Compound	Symmetry	Theory	Remark	Highest-frequency Γ mode without LO–TO splitting [cm-1]	experiment
lithium fluoride (LiF)	-	PET-OMAD-S (machine-learned potential)	without LO-TO splitting	288	highest zone-centre phonon = 305.2 cm⁻¹
tetragonal LuCu₂Si₂	No. 139	PET-OMAD-S (machine-learned potential)	without LO-TO splitting	473	-